Computed values

[PBEsol] GaAl2P3 (Imm2), (010) face, d_slab = 17.4 Å: ionization potential (IP) = 5.54 eV
[LDA] GaSb, (110) face, d_slab = 17.1 Å: ionization potential (IP) = 4.63 eV [expt.: ionisation energy = 4.76 eV (single crystal, (110) face, photoelectric threshold)]
[PBEsol] corundum-type In2O3 (R-3c), (0001) surface, 12.1 Å film: ionization potential (IP) = 6.40 eV [expt.: In2O3 (Ia-3): ionisation energy = 8.15 eV]
[r²SCAN+rVV10] diamond cubic Si (Fd-3m), (001) surface, 6.8 Å film, hydrogen-capped: ionization potential (IP) = 5.47 eV
[HSE06] KSn2AsBr2 (P-6m2), (11-20) surface, 8.3 Å film: ionization potential (IP) = 4.42 eV
[PBEsol] ZnF2, (001)-oriented slab, thickness ≈ 8 Å: ionization potential (IP) = 7.49 eV
[PBEsol] ZnSb2O6 (P42/mnm), (001) face, d_slab = 18.7 Å: ionization potential (IP) = 7.12 eV
[LDA] InAl2BSb4 (R3m), (11-20) face, d_slab = 4.2 Å: ionization potential (IP) = 5.24 eV
[r2SCAN] marcasite FeS2, (001) face, d_slab = 8.5 Å (remark: doubtful): ionization potential (IP) = 5.13 eV
[PBE] ordered Hf0.5Zr0.25Ti0.25O2 (Cmm2), (010) face, d_slab = 10.2 Å: ionization potential (IP) = 6.83 eV
[r²SCAN+D3(BJ)] Bi2O2S (I4/mmm), (101) face, d_slab = 10.9 Å: ionization potential (IP) = 4.89 eV
[PBE] MgCd2SeTe2 (Cm), (010) face, d_slab = 9.0 Å: ionization potential (IP) = 5.63 eV
[vdW-DF-cx] 2H-WS2 (P63/mmc), sheet, 1 layer: ionization potential (IP) = 5.83 eV [expt.: WS2 (R3m): ionisation energy = 5.74 eV (film, 1 layer)]
[HSE06@PBE] K2NaAlF6 (Fm-3m), (110) face, d_slab = 5.7 Å: ionization potential (IP) = 9.14 eV
[HSE06@PBE] HfGeO4 (Cmmm), (010) face, d_slab = 10.0 Å: ionization potential (IP) = 8.28 eV
[PBE+D3(BJ)] Bi2Sb4Te9, neutral V_Te (site 8 of 9) in a sheet, calculated in a cell of 30 atoms: ionization potential (IP) = 4.90 eV